## Ag (Fm-3m)
r2SCAN+D3(BJ) results
elastic tensor component C44: 52.24 GPa
Poisson's ratio from the Hill-averaged bulk and shear moduli: 0.366
speed of sound (longitudinal, polycrystalline): 3.882 km s⁻¹
speed of sound (shear waves, polycrystal): 1.785 km s⁻¹
θD from elastic constants: 233.3 K
measured: C44 = 46.1 GPa (single crystal), Poisson's ratio = 0.367 (isotropic), longitudinal speed of sound = 3.65 km/s (polycrystal, 295 K), transverse speed of sound = 1.6 km/s (isotropic), Debye temperature = 227 K (from the heat capacity)

## Ga2PAs (P-4m2), on the lattice of In2PAs
GGA-PBE results
remark: doubtful
elastic tensor component C44: 30.88 GPa
Poisson's ratio from the Hill-averaged bulk and shear moduli: -0.026
speed of sound (longitudinal, polycrystalline): 3.920 km s⁻¹
speed of sound (shear waves, polycrystal): 2.807 km s⁻¹
θD from elastic constants: 297.9 K

## SnMg2SiO6 (R3)
rigid-ion Morse (force field) results
elastic tensor component C44: 51.63 GPa
Poisson's ratio from the Hill-averaged bulk and shear moduli: 0.302
speed of sound (longitudinal, polycrystalline): 7.477 km s⁻¹
speed of sound (shear waves, polycrystal): 3.981 km s⁻¹
θD from elastic constants: 608.2 K

## CuBiN2 (I-42d)
PET-MAD-S 1.6 (machine-learned potential) results
elastic tensor component C44: 45.34 GPa
Poisson's ratio from the Hill-averaged bulk and shear moduli: 0.399

## Ru2TaTi (P4/mmm)
MACE-MPA-0 (machine-learned potential) results
elastic tensor component C44: 66.97 GPa
Poisson's ratio from the Hill-averaged bulk and shear moduli: 0.380
speed of sound (longitudinal, polycrystalline): 5.070 km s⁻¹
speed of sound (shear waves, polycrystal): 2.233 km s⁻¹
θD from elastic constants: 303.3 K

## PbMgSeTe (R3m)
PET-OMat-S (machine-learned potential) results
elastic tensor component C44: 25.93 GPa
Poisson's ratio from the Hill-averaged bulk and shear moduli: 0.280
speed of sound (longitudinal, polycrystalline): 3.402 km s⁻¹
speed of sound (shear waves, polycrystal): 1.880 km s⁻¹
θD from elastic constants: 205.0 K

## Al2CS (P3m1)
MACE-MPA-0 (machine-learned potential) results
elastic tensor component C44: 34.45 GPa
Poisson's ratio from the Hill-averaged bulk and shear moduli: 0.277
speed of sound (longitudinal, polycrystalline): 8.335 km s⁻¹
speed of sound (shear waves, polycrystal): 4.629 km s⁻¹
θD from elastic constants: 613.6 K

## 2H-GaSb
PBE+D3 results
elastic tensor component C44: 23.58 GPa
Poisson's ratio from the Hill-averaged bulk and shear moduli: 0.252
Vickers hardness (empirical model): 4.418 GPa
speed of sound (longitudinal, polycrystalline): 4.032 km s⁻¹
speed of sound (shear waves, polycrystal): 2.322 km s⁻¹
θD from elastic constants: 249.0 K
measured: GaSb (F-43m): Knoop hardness = 4.4 GPa, longitudinal speed of sound = 4.26 km/s (298 K), transverse speed of sound = 2.52 km/s, Debye temperature = 265 K (bulk value); GaSb (zincblende, F-43m): Poisson's ratio = 0.31

## Ag3Ca3PSb2 (P-6), on the lattice of Ca3Ag3PAs2
GGA-PBEsol results
remark: doubtful
elastic tensor component C44: 60.93 GPa
Poisson's ratio from the Hill-averaged bulk and shear moduli: 0.293
speed of sound (longitudinal, polycrystalline): 5.026 km s⁻¹
speed of sound (shear waves, polycrystal): 2.719 km s⁻¹
θD from elastic constants: 332.3 K

## RbKGe2O3 (R-3m)
MACE-MPA-0 (machine-learned potential) results
elastic tensor component C44: 11.33 GPa
Poisson's ratio from the Hill-averaged bulk and shear moduli: 0.227
speed of sound (longitudinal, polycrystalline): 3.957 km s⁻¹
speed of sound (shear waves, polycrystal): 2.352 km s⁻¹
θD from elastic constants: 281.8 K

## Ga5PAs4 (I-4m2)
MACE-MPA-0 (machine-learned potential) results
elastic tensor component C44: 48.11 GPa
Poisson's ratio from the Hill-averaged bulk and shear moduli: 0.274
Vickers hardness (empirical model): 5.521 GPa
speed of sound (longitudinal, polycrystalline): 4.899 km s⁻¹
speed of sound (shear waves, polycrystal): 2.734 km s⁻¹
θD from elastic constants: 318.4 K

## BAlAs2 (P-4m2)
PET-MAD-S 1.6 (machine-learned potential) results
elastic tensor component C44: 80.75 GPa

## SnCa2PCl3 (P4/mmm)
PET-MAD-S 1.6 (machine-learned potential) results
elastic tensor component C44: 11.48 GPa

## Y3Si2Cl (P-3m1)
PET-OMAD-S (machine-learned potential) results
elastic tensor component C44: 44.74 GPa

## GaScO3 (P63cm)
GGA-PBEsol results
elastic tensor component C44: 110.9 GPa
Poisson's ratio from the Hill-averaged bulk and shear moduli: 0.302
speed of sound (longitudinal, polycrystalline): 7.832 km s⁻¹
speed of sound (shear waves, polycrystal): 4.168 km s⁻¹
θD from elastic constants: 626.8 K

## CoCa2O2Cl2 (I4/mmm)
MACE-MPA-0 (machine-learned potential) results
elastic tensor component C44: 25.27 GPa
Poisson's ratio from the Hill-averaged bulk and shear moduli: 0.277
speed of sound (longitudinal, polycrystalline): 5.224 km s⁻¹
speed of sound (shear waves, polycrystal): 2.903 km s⁻¹
θD from elastic constants: 376.8 K

## Co3InPbS2 (R-3m)
PET-OMat-S (machine-learned potential) results
elastic tensor component C44: 44.71 GPa

## Ni2SSe (P3m1)
SevenNet-0 (machine-learned potential) results
elastic tensor component C44: 8.41 GPa
Poisson's ratio from the Hill-averaged bulk and shear moduli: 0.438
speed of sound (longitudinal, polycrystalline): 4.062 km s⁻¹
speed of sound (shear waves, polycrystal): 1.349 km s⁻¹
θD from elastic constants: 178.1 K

## NiAlCo2 (P-6m2)
MACE-MPA-0 (machine-learned potential) results
elastic tensor component C44: 73.92 GPa
Poisson's ratio from the Hill-averaged bulk and shear moduli: 0.302
speed of sound (longitudinal, polycrystalline): 6.212 km s⁻¹
speed of sound (shear waves, polycrystal): 3.311 km s⁻¹
θD from elastic constants: 486.4 K

## In2GaAl2Sb5 (R3m)
GGA-PBE results
remark: doubtful
elastic tensor component C44: 21.52 GPa
Poisson's ratio from the Hill-averaged bulk and shear moduli: 0.279
Vickers hardness (empirical model): 3.331 GPa
speed of sound (longitudinal, polycrystalline): 3.836 km s⁻¹
speed of sound (shear waves, polycrystal): 2.123 km s⁻¹
θD from elastic constants: 220.3 K

## Sn2MgSSe2 (P-3m1)
PET-OMat-S (machine-learned potential) results
elastic tensor component C44: 35.76 GPa
Poisson's ratio from the Hill-averaged bulk and shear moduli: 0.300
speed of sound (longitudinal, polycrystalline): 4.223 km s⁻¹
speed of sound (shear waves, polycrystal): 2.256 km s⁻¹
θD from elastic constants: 257.5 K

## Pd2AgBi (Fm-3m)
GGA-PBE results
elastic tensor component C44: 44.53 GPa
Poisson's ratio from the Hill-averaged bulk and shear moduli: 0.392

## BiZnBaF (P4/nmm)
PET-MAD-S 1.6+D3(BJ) (machine-learned potential) results
remark: doubtful: the cell is unstable against strain in DFT
elastic tensor component C44: 21.01 GPa
Poisson's ratio from the Hill-averaged bulk and shear moduli: 0.277
speed of sound (longitudinal, polycrystalline): 3.046 km s⁻¹
speed of sound (shear waves, polycrystal): 1.691 km s⁻¹
θD from elastic constants: 192.9 K

## Sn2Ir (Fm-3m)
DFT-LDA results
elastic tensor component C44: 33.33 GPa